Computed values

r²SCAN run on tetragonal calcium metatantalate (P4/mmm) finished: direction-averaged optical dielectric constant = 4.670, direction-averaged n(0) = 2.161, Δn (n_e − n_o) = 0.004
r2SCAN+rVV10 run on rhombohedral CdB2TiO6 (R-3) finished: enthalpy of formation = -2.6 eV/atom
r²SCAN run on hexagonal molybdenum mononitride (P63/mmc), [0001] axis strained uniaxially by -0.75% finished: ρ_ph(300 K) in the ab plane = 14.00 μΩ-cm, ρ_c (phonon-limited, 300 K) = 58.77 μΩ-cm, e-ph coupling constant = 0.763, electron MFP at room temperature = 4.492 nm
EAM (force field) run on Zr2Fe2Al (Immm), +3% uniaxial strain along [100], other dimensions held finished: frequency of the lowest Γ-point optical mode (negative values denote imaginary frequencies) = 64.78 cm-1
r²SCAN run on tetragonal Cu2ScInO2Te2 (P4mm), at 10 gigapascals finished: volumetric change = -10.88 %
PET-OMat-S (machine-learned potential) run on BaAu2Ga2 (I4/mmm) finished: frequency of the lowest Γ-point optical mode (negative values denote imaginary frequencies) = 53.22 cm-1
WC run on TiNbZn2 (P4/mmm), -2% uniaxial strain along [100] finished: near-Fermi-level density of states (DOS, window half-width ≈ 0.2 eV) = 0.704 states/eV per atom, mean carrier speed at the Fermi energy = 3.792 10⁵ m/s
BLYP run on PdAuNiSn2 (P3m1), +0.5% biaxial strain in the (10-10) plane finished: near-Fermi-level density of states (DOS, window half-width ≈ 0.2 eV) = 0.403 states/eV per atom
PBEsol run on K4HCl2Br (P2/m) (remark: doubtful) finished: conduction-band effective mass = 0.91 mₑ
r²SCAN run on monoclinic InCu5 (C2/m), under biaxial strain of +3% in the (001) plane, other dimensions fixed finished: near-Fermi-level density of states (DOS, window half-width ≈ 0.2 eV) = 0.309 states/eV per atom, average in-plane stress (σ_xx + σ_yy)/2 (tensile > 0) = 7.596 GPa
PBEsol run on orthorhombic SnSi7 (Pmm2) finished: polycrystalline shear modulus in the Voigt-Reuss-Hill approximation = 53.94 GPa, E_Hill = 133.4 GPa, VRH Poisson's ratio = 0.236, Vickers hardness H_V from an empirical formula = 8.144 GPa, longitudinal sound velocity v_l (polycrystalline) = 7.175 km s⁻¹
vdW-DF run on AuBiF4 (I41/amd) finished: enthalpy of formation = -1.9 eV/atom
HSE06 run on cubic GaNiTa (F-43m), biaxially strained by -1% in the (001) plane finished: theoretical VBM–CBM gap = 0.3 eV
r²SCAN run on Ta3Tl (P4/mmm) finished: near-Fermi-level density of states (DOS, window half-width ≈ 0.2 eV) = 0.493 states/eV per atom, mean carrier speed at the Fermi energy = 4.194 10⁵ m/s
HSE06 run on rhombohedral PtLa2S (R-3m) finished: near-Fermi-level density of states (DOS, window half-width ≈ 0.2 eV) = 0.555 states/eV per atom, mean carrier speed at the Fermi energy = 2.797 10⁵ m/s
rVV10 run on SnMgTe2 (P3m1) (remark: without LO-TO splitting) finished: top zone-centre optical mode = 262 cm-1
mBEEF run on trigonal In2Zn2YLa (P-3m1) (remark: doubtful: it includes the strain energy of another functional's geometry) finished: enthalpy of formation = -0.6 eV/atom
PBEsol run on rhombohedral CuBa2Si (R3m), at the lattice parameters of Ba2PtSi finished: near-Fermi-level density of states (DOS, window half-width ≈ 0.2 eV) = 0.781 states/eV per atom, mean carrier speed at the Fermi energy = 2.867 10⁵ m/s, free-carrier plasma energy averaged over all directions = 2.441 eV, in-plane Drude plasma frequency = 2.620 eV, c-axis unscreened plasma energy = 2.037 eV, c-axis resistivity–mean free path product = 35.84 10⁻¹⁶ Ω m²
GAM run on orthorhombic zirconium germanate (Cmmm) finished: volume = 12 A^3/atom [measured: ZrGeO4 (I41/a): volume 10.41 Å³/atom (diffraction)]
MACE-MPA-0 (machine-learned potential) run on monoclinic GaIn2NaCl4 (P2/m) finished: bulk modulus K = 18 GPa
PBEsol run on RhPdO2 (R-3m), -1% uniaxial strain along [11-20] finished: near-Fermi-level density of states (DOS, window half-width ≈ 0.2 eV) = 0.164 states/eV per atom, mean carrier speed at the Fermi energy = 5.356 10⁵ m/s, strain energy per atom = 0.471 meV atom⁻¹, uniaxial stress (tension positive) = -1.369 GPa
r2SCAN50 run on orthorhombic AlLuMgO4 (Imma), under uniaxial strain of +2% in the [010] direction, other dimensions fixed finished: theoretical VBM–CBM gap = 8.3 eV
HSE06 run on hexagonal LuCaNaH6 (P-6), at 5 gigapascals finished: theoretical VBM–CBM gap = 4.3 eV
HLE17 run on orthorhombic Bi3Al2In (Imm2), at the lattice parameters of InAl2Sb3 finished: theoretical VBM–CBM gap = 0.0 eV
PET-MAD-S 1.6+D3(BJ) (machine-learned potential) run on triclinic Zn4SeS3F4 (P1) finished: polycrystalline shear modulus in the Voigt-Reuss-Hill approximation = 11.97 GPa, E_Hill = 29.71 GPa, maximum zone-centre phonon frequency ω_max of the modelled cell = 526.6 cm-1, mixing enthalpy with respect to C2 ZnSeF and C2 ZnSF = 0.884 meV atom⁻¹, VRH Poisson's ratio = 0.242, longitudinal sound velocity v_l (polycrystalline) = 3.082 km s⁻¹
PBEsol run on monoclinic GaAlIn2As2Sb2 (Pm) finished: bulk modulus K = 53 GPa
PBEsol run on hexagonal MoTaSi (P-62m) finished: near-Fermi-level density of states (DOS, window half-width ≈ 0.2 eV) = 0.354 states/eV per atom, polycrystalline shear modulus in the Voigt-Reuss-Hill approximation = 129.4 GPa, E_Hill = 330.2 GPa, elastic constant C11 = 413.2 GPa, elastic constant C12 = 165.5 GPa, elastic constant C13 = 173.0 GPa
PBEsol run on LaYBi2O4Se2 (Amm2) finished: bulk modulus K = 81 GPa
PBEsol run on rhombohedral Ag2CuSr3As3 (R32), at 6 gigapascals (remark: without LO-TO splitting) finished: top zone-centre optical mode = 258 cm-1
PBEsol run on rhombohedral MoNbVP3 (R3), biaxially strained by -1.6% in the (0001) plane finished: theoretical VBM–CBM gap = 0.0 eV
PBEsol run on tetragonal Zn2Hg2Se3Te (P-4m2) finished: bulk modulus K = 54 GPa
OFR2 run on monoclinic Pb4AsSbBr2 (P2/m) finished: volume = 31 A^3/atom